Calculated properties

MACE-MPA-0 (machine-learned potential) predicts that TiGe (Cmcm) has a mean atomic volume of 16.0 Å3/atom. PET-OMat-S (machine-learned potential) predicts that GeSi7 (Pmm2) has a mean atomic volume of 20.8 Å3/atom. r2SCAN+rVV10 gives NbTe2 (niobium ditelluride) (R3m) a mean atomic volume of 27.1 Å3/atom. Experiment gives NbTe2 (C2/m) a volume of 26.20 Å³/atom (diffraction). r²SCAN gives Ca2HgF6 (Immm) (-1.2% biaxial strain in the (001) plane) a mean atomic volume of 13.6 Å3/atom. vdW-DF-cx gives As2Te2Se (Immm) a mean atomic volume of 25.9 Å3/atom. GGA-PBEsol predicts that Al4NPAs2 (P-42m) has a mean atomic volume of 18.4 Å3/atom. GGA-PBEsol gives rhombohedral lanthanum aluminate (-0.8% uniaxial deformation along [0001]) a mean atomic volume of 10.7 Å3/atom. Experiment gives unstrained LaAlO3 (R-3c) a volume of 11.05 Å³/atom (diffraction). MACE-MPA-0 (machine-learned potential) predicts that CoB (cobalt monoboride) (Pnma) has a mean atomic volume of 7.8 Å3/atom. Experimentally, it has a volume of 7.86 Å³/atom (diffraction). MS-B86bl gives AgZr6Sn (P-6m2) a mean atomic volume of 21.8 Å3/atom. PET-OMAD-S (machine-learned potential) predicts that InAlPAs (P222_1) has a mean atomic volume of 24.0 Å3/atom. r2SCANh predicts that Sn2Cd3SSe4 (Imm2) has a mean atomic volume of 31.6 Å3/atom. PET-OMAD-S (machine-learned potential) predicts that Nb2Co (I4/mcm) (+1.5% (110) biaxial strain) has a mean atomic volume of 15.2 Å3/atom. r²SCAN predicts that Cd2YSi2 (I4/mmm) has a mean atomic volume of 20.6 Å3/atom. GGA-PBEsol gives K3LaTb2S6 (C2/m) a mean atomic volume of 26.2 Å3/atom. HSE gives InAl4P3As2 (I-4m2) a mean atomic volume of 22.4 Å3/atom. r²SCAN predicts that K2SeSO8 (P1) has a mean atomic volume of 16.2 Å3/atom.